compound	space group	case	measured	functional	remark	result
Ag2Au2Sn	Cm	-	-	r2SCAN	-	mean Ag–neighbor distance (12 nearest neighbors) 2.975 Å; mean Au–neighbor distance (12 nearest neighbors) 2.972 Å
Ti₄ZrCu	P4/mmm, No. 123	-	-	SevenNet-l3i5 (machine-learned potential)	doubtful: it relaxed to a cell whose proportions differ from the given one's by over 8%	mean atomic volume 17.4 Å³ per atom
FeRh₂In	P4/mmm, No. 123	-	-	PBEsol	-	mean atomic volume 14.6 Å³ per atom
Nb₃C₂P	P6₃/mmc, No. 194	-	-	PBEsol	-	lowest zone-center optical phonon frequency (negative if imaginary) 93.27 cm-1; phonon contribution to the basal-plane electrical resistivity at 300 K 74.74 micro-ohm cm; ρc (phonon-limited, 300 K) 42.42 micro-ohm cm; λ 0.995; conduction-electron mean free path at 300 K 2.220 nm
MnCuSe₂	P4̄m2, No. 115	-	-	r2SCAN+rVV10	-	mean atomic volume 21.1 Å³ per atom
Al3PAs2	P63mc	-3% uniaxial strain along [1-100]	-	PBEsol	-	total energy per atom referenced to zero strain 6.959 meV per atom; uniaxial stress σ (positive in tension) -3.283 GPa
RbBeBr₃	Cmc2₁, No. 36	-	-	AM05	-	theoretical electronic band gap 4.44 eV
Cd₂MnS₃	P6₃mc, No. 186	ε_biax = +3% in the (112̄0) plane	-	PBEsol	not the ground state	magnetization M 0.83 Bohr magnetons per atom
CSbO3	R-3m	-	-	rVV10	-	E_form -1.27 eV atom⁻¹
Ag₂InAlTe₄	I4̄, No. 82	-	-	r2SCAN	-	mean atomic volume 32.4 Å³ per atom
TiWC	Pmn2₁, No. 31	-	-	r2SCAN	-	theoretical density 10.81 g/cm³; ⟨dNN⟩ 2.096 Å; cell length a 2.961 Å; length of lattice vector b 5.327 Å; c lattice constant 4.745 Å; average distance from the W site to its 3 nearest neighbors 2.122 Å
ScMoN₃	Ama2, No. 40	ε_biax = +3% in the (100) plane	-	r2SCAN	without LO-TO splitting	maximum zone-center phonon frequency (no LO-TO splitting) 906 cm-1
CdHg3Se4	I-42m	-	-	r2SCAN+D4+SOC	doubtful: it includes the strain energy of another functional's geometry	E_form -0.38 eV atom⁻¹
SrCa₃S₄	Cmmm, No. 65	-	-	MACE-MPA-0 (machine-learned potential)	-	mean atomic volume 24.5 Å³ per atom
Ba2MgIn3	Cm	at 1 GPa	-	r2SCAN	-	cell length a 12.16 Å; length of lattice vector b 5.193 Å; c lattice constant 8.563 Å; theoretical density 5.549 g/cm³; ⟨dNN⟩ 3.182 Å; minimum distance from Ba to its nearest neighbors 3.540 Å
MgCdMo₂N₄	P3̄m1, No. 164	-	-	HSE06	doubtful	theoretical minimum direct band gap 1.790 eV
KNbO₃	R3̄, No. 148	-	-	r2SCAN+D3(BJ)-ATM	-	theoretical electronic band gap 4.43 eV
Mg₃Zn₂S₃Se₂	R3m, No. 160	at p = 2 GPa	-	CAM-B3LYP	-	theoretical minimum direct band gap 5.941 eV
HfO₂	Pca2₁, No. 29	-4.5% strain along [001], no Poisson relaxation	unstrained HfO2 (monoclinic, P21/c): smallest direct gap = 5.61 eV (powder, 300 K, diffuse reflectance)	GW (G₀W₀@r2SCAN)	-	theoretical minimum direct band gap 6.332 eV
NbAu4	I4/m	-1.6% uniaxial strain along [001]	-	r2SCAN	-	mean strain normal to the load axis 0.699 %
Ca₂ThS₄	Cmmm, No. 65	-	-	SevenNet-0 (machine-learned potential)	-	E_form -2.03 eV atom⁻¹
Ag₂ZrP₂	P3̄m1, No. 164	-	-	PBEsol	without LO-TO splitting	maximum zone-center phonon frequency (no LO-TO splitting) 297 cm-1
InBiTa2O8	P-1	+1.6% biaxial strain in the (001) plane	-	AM05	-	theoretical electronic band gap 3.06 eV
Si₆SnC₂Ge₃	Fmm2, No. 42	-	-	HSE12s	-	conduction-band effective mass 0.24 m0